Calculated properties

Formula  Symmetry  Method  V/N [Å3/atom]  experimental value
trigonal uranium trioxide (UO3)  P-3m1, trigonal  r2SCAN+rVV10  13.7  UO3 (Pm-3m): volume = 17.82 Å³/atom (diffraction)
tetragonal beryllium fluoride BeF6  I4/mmm, tetragonal  r²SCAN  14.3  -
rhombohedral AlCl3F6  R-3, rhombohedral  HSE06  21.6  -
Pd5InP  P4/mmm  r²SCAN  15.5  -
Co3RhGe4  R3  r²SCAN  12.7  -
tetragonal KAlC2N4  I4/mcm, tetragonal  r²SCAN  15.2  -
rhombohedral magnesium lead arsenide MgPb2As2  R-3m, rhombohedral  r2SCAN+rVV10  26.2  -
SrCu2GeSb  P4/nmm  PBEsol  19.7  -
tetragonal rubidium calcium arsenide RbCaAs  P4/nmm, tetragonal  r²SCAN  35.0  -
orthorhombic HfGa2 intermetallic  Imma, orthorhombic  r²SCAN  17.0  HfGa2 (I41/amd): volume = 17.36 Å³/atom (diffraction)
monoclinic ZrS3C2N2  C2/m, monoclinic  r2SCAN+rVV10  21.5  -
Ca2AgAuSb2  Pmc21  r²SCAN  25.1  -
orthorhombic zinc lead phosphide ZnPbP14  Pnma, orthorhombic  r²SCAN  21.4  -
NaAsF6  Cm  r²SCAN  15.7  -
tetragonal niobium oxyphosphate  -  r²SCAN  12.1  volume = 11.97 Å³/atom (diffraction)
LuOI  P4/nmm  vdW-DF3-opt2  22.5  volume = 22.80 Å³/atom (293 K, diffraction)
tetragonal Os2PtBe intermetallic  P4mm, tetragonal  r²SCAN  12.7  -
orthorhombic ZnOHBr  P212121, orthorhombic  r2SCAN+rVV10  17.9  -
ScOs2Sb  Fm-3m  r2SCAN+rVV10  16.1  -
anti-Ruddlesden–Popper Ba4As2O  I4/mmm, tetragonal  r²SCAN  33.0  -
ScReAl  Imma  PBEsol  16.8  -
orthorhombic CuAc2RbSeS3  Cmcm, orthorhombic  r²SCAN  29.7  -
monoclinic scandium zirconium sulfide ScZr3S6  C2/m, monoclinic  r²SCAN  20.6  -
Ag7Sn  Fm-3m  r²SCAN  18.0  -